Calculated properties

TiGeSb [P4/nmm], (100) facet, 5.5 Å thick
functional: DFT-PBEsol
mean nearest-neighbor separation: 2.715 angstrom
separation of the film's two opposite outermost atomic planes: 3.777 angstrom
minimum distance between any two atoms: 2.632 angstrom

CdZn4S5 [R3m]
functional: PET-OMAD-S+D3(BJ) (machine-learned potential)
stiffness matrix element C44: 23.96 GPa

Fe2Co21B6 [Fm-3m], neutral B vacancy defect, supercell of 29 atoms
functional: DFT-PBE
electronic DOS in a window of about ±0.4 eV centered on the Fermi energy: 1.103 states/eV per atom
degree of spin polarisation around E_F: -58.56 %
net μ_spin per cell: 32.28 Bohr magnetons
maximum local spin moment: 2.858 Bohr magnetons

2H-lead iodide [P-3m1], isolated sheet, 2L
functional: PBE0@PBE
calculated lowest direct bandgap: 3.868 eV
observed: bulk PbI2 (P-3m1): band gap 2.5 eV (earlier measurements by other methods)

V3Co [Pm-3n], Ni on the Co site, sublattice concentration 1/8
functional: SevenNet-l3i5 (machine-learned potential)
energy of substitution: 0.09 eV

CoNi3Ge2Si2 [Pm]
functional: PET-OMat-S (machine-learned potential)
cell volume per atom: 12.8 Å3/atom

Hf2ZrCN2 [I4mm], (110) facet, 9.1 Å thick
functional: DFT-r2SCAN
calculated bandgap energy: 0.00 eV

WMoTe4, Bi substituting for Mo in a sheet, 1 in 6
functional: DFT-r2SCAN
vacuum work function: 4.72 eV

lithium telluride, thin (111)-oriented layer, approximately 11 Å thick, with In on the outermost Li sites
functional: PW91+U
valence band maximum below the vacuum level: 4.47 eV

ordered Mg0.5Zn0.5Se, thin (11-20)-oriented layer, ~8 Å thick ({110} of the parent cubic lattice), outermost Se replaced by O
functional: DFT-PBEsol
valence band maximum below the vacuum level: 5.43 eV

Na2CdSnTe4 [I-42m], (100) facet, 12.3 Å thick
functional: HSE06@PBE
calculated lowest direct bandgap: 1.382 eV

ordered Zr0.5Ti0.5Si [Pmn21], (010) facet, 20.3 Å thick
functional: DFT-r2SCAN
vacuum work function: 2.52 eV

CuBr2 [C2/m], sheet, 2 layers
functional: PBE+D3(BJ)
cleavage energy E_cl: 0.29 J/m²

InGaAlAs3, thin (010)-oriented layer, ~10 Å thick ({100} of the parent tetragonal lattice)
functional: DFT-r2SCAN
E_vac − E_CBM: 4.15 eV

Co2RuNi2Si10 [Imm2]
functional: DFT-PBE
electronic DOS in a window of about ±0.4 eV centered on the Fermi energy: 0.302 states/eV per atom
alloy formation enthalpy from the Immm parent compounds Co3Ni2Si10 and Ru3Ni2Si10: 5.016 meV/atom

InGaN2 [P3m1], neutral In vacancy, 36-atom cell
functional: DFT-PBE
net μ_spin per cell: 2.991 Bohr magnetons
maximum local spin moment: 0.255 Bohr magnetons

W6Mo [C2/m], neutral W vacancy defect (next to 1 Mo and 7 W), supercell of 28 atoms
functional: DFT-r2SCAN
average outward breathing displacement of the defect's nearest neighbours: -0.023 angstrom
maximum host-atom displacement: 0.035 angstrom

ordered Sn1.5Ge1.5C [R3m]
functional: DFT-r2SCAN
remark: doubtful: it includes the strain energy of another functional's geometry
alloy formation enthalpy from the P-43m parent compounds Sn3C5 and Sn3Ge5: 206.3 meV/atom

IrPtGeSi [Pmc21], neutral N interstitial, 32-atom cell, from the pure elements
functional: PET-MAD-S 1.6 (machine-learned potential)
formation energy E_f: 2.30 eV

ordered Ga1.5Al0.5O3 [R3]
functional: DFT-PBE
unit-cell parameter a: 5.001 angstrom
c: 13.50 angstrom

AlB2-type TiB2 [P6/mmm], neutral B vacancy, 24-atom cell
functional: DFT-PBE
electronic DOS in a window of about ±0.4 eV centered on the Fermi energy: 0.269 states/eV per atom

InGa2AlP4 [Cm]
functional: DFT-r2SCAN
minimum distance between any two atoms: 2.340 angstrom

tolbachite (copper(II) chloride), isolated sheet, 2L
functional: PBE+D3(BJ)
mean nearest-neighbor separation: 2.284 angstrom
z_max − z_min of the atomic positions: 8.524 angstrom
average interlayer spacing: 5.767 angstrom

RuNiSi4 [P4/mmm]
functional: DFT-PBE
stiffness matrix element C33: 207.3 GPa
stiffness matrix element C44: 64.57 GPa
ν_H: 0.374
polycrystalline longitudinal elastic wave velocity v_l: 6.368 km s⁻¹
polycrystalline transverse sound velocity: 2.859 km s⁻¹
θ_D^el: 395.8 K